DFT results

VSi2, thin (001)-oriented layer, ~10 Å thick, outermost V replaced by Ta by DFT-LDA => work function Φ 4.14 eV
WSiGe (Cmmm), (010) surface, 11.9 Å film by DFT (PBE) => work function Φ 4.43 eV
TaWS4, neutral W-on-Ta antisite in a sheet, 36-atom cell by DFT-LDA => work function Φ 6.05 eV
monoclinic MoTe2, freestanding sheet, 1L by DFT-LDA => work function Φ 4.80 eV [measured: MoTe2 (1T' (monoclinic), P21/m): work function = 4.5 eV (film, UPS)]
hexagonal WC(11-20) surface, 8.8 Å thick film by DFT (PBE) => work function Φ 4.67 eV [measured: WC (P-6m2): work function = 4.3 eV]
LaAu(110) surface (Pm-3m, cubic), 5.3 Å thick film by DFT (PBEsol) => work function Φ 2.80 eV
CoFe, thin (110)-oriented layer, ~10 Å thick, outermost Fe replaced by Ga by DFT (PBE) => work function Φ 4.63 eV
HfSnS2Se2 (C2/m, monoclinic), freestanding sheet, 2L by DFT-LDA => work function Φ 6.14 eV
rutile VO2(001) surface (P4_2/mnm, tetragonal), 5.6 Å thick film by DFT (PBE) => work function Φ 4.94 eV [measured: VO2 (P21/c): work function = 4.81 eV]
ZrTiSe4, freestanding sheet by rev-vdW-DF2 => work function Φ 5.47 eV
Ag2CuSn(010) surface (P2_1/m, monoclinic), 9.1 Å thick film by r2SCAN meta-GGA => work function Φ 4.49 eV
YTlGe(010) surface (Cmcm, orthorhombic), 15.5 Å thick film by DFT (PBE) => work function Φ 3.49 eV
TiVGe2Si2(100) surface (C2, monoclinic), 6.2 Å thick film by r2SCAN meta-GGA => work function Φ 4.31 eV
Zr2NbN3 (P-3m1), (10-10) surface, 8.3 Å film by DFT (PBEsol) => work function Φ 3.75 eV
NiCu3(110) surface (Pmmm, orthorhombic), 6.2 Å thick film by DFT (PBE) => work function Φ 4.84 eV
Ta2MoCo(110) surface (Fm-3m, cubic), 8.9 Å thick film by DFT (PBEsol) => work function Φ 4.29 eV
CaMnSi(100) surface (P4/nmm, tetragonal), 9.8 Å thick film by DFT-LDA => work function Φ 3.44 eV
alpha-Zr(10-10) surface (P6_3/mmc, hexagonal), 5.5 Å thick film by DFT (PBE) => work function Φ 4.51 eV [measured: Zr (P63/mmc): work function = 3.93 eV (photoelectric)]
Au (Fm-3m), (111) surface, 12.0 Å film by DFT (PBEsol) => work function Φ 5.30 eV [measured: work function = 5.31 eV ((111) face)]
dhcp Al(0001) surface (P6_3/mmc, hexagonal), 7.1 Å thick film by DFT (PBE) => work function Φ 3.85 eV [measured: Al (phase not stated): work function = 4.2 eV (average over surfaces)]
Fe5Co(010) surface (Cmmm, orthorhombic), 17.9 Å thick film by BLYP => work function Φ 4.26 eV
half-Heusler MnCoSb(110) surface, 6.2 Å thick film by DFT (PBE) => work function Φ 4.36 eV
CoNiSi2(010) surface (Pmc2_1, orthorhombic), 5.8 Å thick film by DFT (PBEsol) => work function Φ 4.39 eV
TiO2, thin (110)-oriented layer, ~8 Å thick, outermost O replaced by S by DFT (PBEsol) => work function Φ 5.01 eV
Sr2CuO4(001) surface (I4/mmm, tetragonal), 6.2 Å thick film by PBE+D3(BJ) => work function Φ 3.72 eV
Li5Bi(10-10) surface (R32, rhombohedral), 9.1 Å thick film by vdW-DF-cx => work function Φ 3.05 eV
FeSbAs(100) surface (Pmn2_1, orthorhombic), 4.5 Å thick film by DFT (PBEsol) (remark: doubtful) => work function Φ 4.47 eV
Sc3Al, thin (111)-oriented layer, ~10 Å thick, outermost Sc replaced by Zr by DFT (PBEsol) => work function Φ 4.09 eV
orthorhombic MoGe2(001) surface, 17.1 Å thick film by DFT (PBEsol) => work function Φ 4.00 eV
hcp Ni (P63/mmc), (0001) surface, 18.1 Å film by DFT-LDA => work function Φ 5.50 eV [measured: Ni (Fm-3m): work function = 5.01 eV (outgassed surface, photoelectric threshold)]
Ti3AgS3(0001) surface (P6_3/mmc, hexagonal), 11.2 Å thick film by DFT (PBEsol) => work function Φ 3.90 eV
ZrTi4N5(001) surface (I4/m, tetragonal), 6.4 Å thick film by DFT (PBEsol) => work function Φ 2.80 eV